First-principles data

At the r2SCAN meta-GGA level, CsO in #71 ((001) biaxial strain, ε = -1.2%) shows an average volume per atom of 26.0 Å³/atom. When unstrained CsO (Immm) is measured, the volume is 26.11 Å³/atom (diffraction).
According to DFT (PBEsol), SrSn2Sb2 in #164 (with the lattice vectors of SrZn2Sb2) has a bulk resistivity × MFP, c direction of 14.69 10⁻¹⁶ Ω m².
At the PET-OMAD-S (machine-learned potential) level, C15 HfW2 (uniaxial strain ε = +0.5% along [111]) shows an E_strain of 0.326 meV/atom and a uniaxial tensile stress (negative in compression) of 1.170 GPa.
According to HSE06@PBE, GaAlSb2 in P-4m2 has a theoretical minimum direct band gap of 1.139 eV.
At the DFT (PBEsol) level, ordered Hg0.5Mg0.5S in #160 shows a ΔEf of -0.79 eV atom⁻¹.
According to r2SCAN meta-GGA, HfMoSi4 in #123 has an average volume per atom of 14.6 Å³/atom.
At the DFT (PBEsol) level, K3AgBr4 in #221 shows a compression modulus of 21 GPa.
At the DFT (PBEsol) level, In3BN4 in #215 shows a Hill shear modulus of 79.79 GPa, a Hill-averaged Young's modulus of 207.4 GPa, a Γ-point frequency of the computational cell's topmost phonon branch of 684.8 cm⁻¹, an energy relative to the composition-weighted average of BN and InN in their F-43m forms of 298.7 meV/atom, a Poisson's ratio (Voigt–Reuss–Hill average) of 0.300 and an isotropic aggregate VP of 6.366 km s⁻¹.